Within PBE, Lu2Si2O7 (C2/m) (+1% biaxial strain in the (001) plane) is found to have a volume of 12.8 Å^3/atom. As measured, unstrained Lu2Si2O7 (C2/m) has a volume of 12.51 Å³/atom (293 K, diffraction).
zinc-blende FeN (F-43m) was studied in revPBE (remark: doubtful), where its density of states within about 0.4 eV of the Fermi energy equals 0.690 states/eV per atom.
Within r²SCAN, CaH2GeO4 (I-42d, no. 122) (at 3 GPa) (remark: doubtful: two programs disagree under PBEsol) is found to have a smallest first-neighbour distance of germanium of 1.756 angstrom and a longest Ge–neighbour distance in the first coordination sphere of 1.756 angstrom.
NaMoS3 (Pm-3m, no. 221) (at 6 GPa) was studied in RPBE+SOC, where its density of states within about 0.2 eV of the Fermi energy equals 0.502 states/eV per atom.
Within MACE-MPA-0 (machine-learned potential), W2MoO9 (Cmmm, no. 65) (+1.6% biaxial strain in the (100) plane) is found to have a volume of 16.1 Å^3/atom.
Within r²SCAN, SrGaGeH (P3m1, no. 156) (-1% biaxial strain in the (10-10) plane) is found to have a lowest zone-centre optic mode frequency (negative when imaginary) of 118.4 cm-1.
A sheet of RuNiCl6 (+0.5% biaxial strain in its plane) was studied in PBEsol, where its lowest zone-centre optic mode frequency (negative when imaginary) equals 115.9 cm-1.
Within r²SCAN, a sheet of ordered WS1.5Se0.5 (remark: doubtful) is found to have a valence band maximum below the vacuum level of 5.49 eV.
Within PET-MAD-S 1.6 (machine-learned potential), VTi3Si4 (Pm, no. 6) is found to have a formation energy from the elements of -0.71 eV atom⁻¹.
Within PET-OMat-S (machine-learned potential), Au (Fm-3m) is found to have a polycrystalline longitudinal elastic wave velocity v_l of 2.717 km/s, a transverse elastic wave velocity in the polycrystal of 0.358 km/s and an elastic Debye temperature θ_D of 46.58 K. When it is measured, the longitudinal speed of sound is 3.24 km/s (approximate), the transverse speed of sound is 1.2 km/s (polycrystal, 295 K) and the Debye temperature is 170 K (3-layer polytype, calorimetric, Debye curve fitted where Cm = half of 3R).
Sc3B5N8 (Pmm2, no. 25) was studied in rev-vdW-DF2, where its D_calc equals 3.150 g/cm3, its average nearest-neighbor distance equals 1.554 angstrom, its unit-cell edge length a equals 5.152 angstrom, its lattice constant b equals 5.422 angstrom, its length of lattice vector c equals 5.680 angstrom and its Sc-site bond length averaged over the 3 nearest neighbours equals 2.030 angstrom.
Ta2VN3 (P-6) was studied in PBEsol, where its unit-cell edge length a equals 5.084 angstrom, its length of lattice vector c equals 2.819 angstrom, its D_calc equals 11.97 g/cm3 and its average nearest-neighbor distance equals 2.046 angstrom.
PbFI (P4/nmm) was studied in PBEsol, where its volume equals 26.1 Å^3/atom. Measurements on PbFI (P4/nmm) find a volume of 26.33 Å³/atom (293 K, diffraction).
Within rVV10, InSbSe3 (R3m, no. 160) (+1.5% biaxial strain in the (0001) plane) is found to have a lowest zone-centre optic mode frequency (negative when imaginary) of 43.79 cm-1.
PtSSe (P-1, no. 2) (P-1 order with 54% unlike pairs) was studied in PET-OMAD-S (machine-learned potential) (remark: doubtful: it includes the strain energy of another functional's geometry), where its formation energy from the elements equals -0.41 eV atom⁻¹.
ScInAlGaN4 (P2/m, no. 10) was studied in PBEsol (remark: doubtful), where its mean electronic dielectric constant ε_∞ equals 8.724.
PtPdTeSe3 (Pc, no. 7) (+2% biaxial strain in the (001) plane) was studied in optB88-vdW (remark: doubtful: it relaxed to a cell whose proportions differ from the given one's by over 8%), where its elastic strain energy equals 5.399 meV/atom and its average in-plane normal stress (+ tensile, − compressive) equals 1.723 GPa.
Within r²SCAN, pyrochlore La2Ti2O7 (Fd-3m, no. 227) (+1% biaxial strain in the (110) plane) is found to have a volume of 13.1 Å^3/atom. Measurements on unstrained La2Ti2O7 (P21) find a volume of 12.65 Å³/atom (diffraction).
Within SevenNet-l3i5 (machine-learned potential), Cu3Au-type MnPt3 is found to have a lowest zone-centre optic mode frequency (negative when imaginary) of 109.2 cm-1.
Within MACE-MPA-0 (machine-learned potential), TiSi3C4 (P3m1, no. 156) is found to have a formation energy from the elements of -0.21 eV atom⁻¹.
Sr2CuS3 (P-6, no. 174) (on the lattice of Ba2CuS3) was studied in PBE, where its total magnetic moment per atom equals 0.17 μB/atom.
gamma-TiAl (P4/mmm) was studied in LDA, where its B_0 equals 128 GPa. In experiments on TiAl (γ, P4/mmm), the bulk modulus is 110 GPa (298 K).
Within optB88-vdW, Rb3Cl2I (P-6m2) is found to have a calculated band gap of 3.33 eV.
BaSrPbSnO6 (I-4, no. 82) was studied in PBE, where its volume equals 15.0 Å^3/atom.
Within PBEsol, Hf2TiCN2 (I4/mmm, no. 139) is found to have a volume of 11.0 Å^3/atom.
Within r²SCAN, HgZn5Te6 (Pm, no. 6) is found to have an electron effective mass m* of 0.09 m_0.
Within HSEsol, a sheet of GaS (+2.4% biaxial strain in its plane) is found to have a valence band maximum below the vacuum level of 6.73 eV.
Within PBE, WGeSi2O8 (Pm, no. 6) is found to have a unit-cell edge length a of 4.470 angstrom, a lattice constant b of 2.753 angstrom, a length of lattice vector c of 9.042 angstrom, a D_calc of 6.578 g/cm3, an average nearest-neighbor distance of 1.834 angstrom and a lattice parameter β (conventional cell) of 91.39 deg.
MnFeGaAs (P21) (+2.25% biaxial strain in the (010) plane, other dimensions held) was studied in LDA, where its density of states within about 0.2 eV of the Fermi energy equals 0.729 states/eV per atom, its spin polarization P close to the Fermi level equals -49.26 %, its largest single-site spin moment (m_max) equals 2.220 μB, its elastic strain energy equals 14.82 meV/atom and its average in-plane normal stress (+ tensile, − compressive) equals 7.550 GPa.
ordered MoS1.5Se0.5 (P2_1/m, no. 11) (+1.2% biaxial strain in the (001) plane) was studied in r2SCAN+D3(BJ), where its calculated band gap equals 0.78 eV. In the lab, MoS1.5Se0.5 (alloy, P63/mmc) shows an optical gap of 1.79 eV (1 layer, photoluminescence).
fcc Ni was studied in PBEsol, where its density of states within about 0.2 eV of the Fermi energy equals 1.583 states/eV per atom, its average v_F equals 3.011 10⁵ m/s, its spin polarization P close to the Fermi level equals -78.86 % and its largest single-site spin moment (m_max) equals 0.672 μB. Experimentally, it has an ordered moment of 0.6 μB (for Ni, reduced to saturation at 0 K).
MnPS3 (C2/m, no. 12) (-0.5% biaxial strain in the (001) plane) was studied in vdW-DF, where its largest single-site spin moment (m_max) equals 4.360 μB. Experiment gives unstrained MnPS3 (monoclinic layered, antiferromagnetic, C2/m) an ordered moment of 4.43 μB (for Mn, neutron powder diffraction).